DFT (r2SCAN) run on Rh8CoNi (P2/m, no. 10) finished: net moment = 0.4 μB/atom
DFT (LDA) run on Ti2VW (Fm-3m, no. 225) finished: net moment = 0.0 μB/atom
DFT (r2SCAN) run on Mn5SSe3Te (R3m) (remark: not the ground state) finished: net moment = 2.5 μB/atom
BEEF-vdW run on WFeCoSi (F-43m, no. 216), in the unit cell of NbFeCoSi finished: net moment = 0.7 μB/atom
BLYP run on Ti2TaVMn (Fmm2, no. 42) finished: net moment = 0.0 μB/atom
r²SCAN+SOC run on Heusler MnNi2Sb finished: net moment = 1.1 μB/atom; vs experiment: saturation moment per atom = 0.8175 μB (low-temperature magnetization)
WC run on BaCu2VS4 (I222, no. 23) finished: net moment = 0.1 μB/atom
optB88-vdW run on 2H-VSe2 finished: net moment = 0.3 μB/atom
AM05 run on Rh4Co (I4/m, no. 87) (remark: doubtful: the run may have ended in a false, metastable or unconverged electronic or spin state) finished: net moment = 0.0 μB/atom
LAK run on Fe3Ge (Pm-3m), -0.8% biaxial strain in the (001) plane finished: net moment = 2.0 μB/atom; vs experiment: unstrained Fe3Ge (cubic L1_2 (ε1), Pm-3m): saturation moment per atom = 1.65 μB (0 K)
SOGGA11 run on SbCrO3 (R3c) finished: net moment = 0.0 μB/atom
TPSS run on BeMn3O6 (R3, no. 146) finished: net moment = 0.1 μB/atom
DFT (r2SCAN) run on FePd2Cu (P4/mmm, no. 123), [001] axis strained uniaxially by -0.75% finished: net moment = 0.9 μB/atom
DFT (LDA) run on Mn2As (P4/nmm, no. 129), +3% strain along the [100] axis, no transverse cell relaxation finished: net moment = 1.8 μB/atom
DFT (LDA) run on Ba2NiSeO6 (Fm-3m, no. 225) (remark: not the ground state) finished: net moment = 0.2 μB/atom
DFT (PBEsol) run on Mn2SnTe4 (Cmmm, no. 65) (remark: not the ground state) finished: net moment = 0.0 μB/atom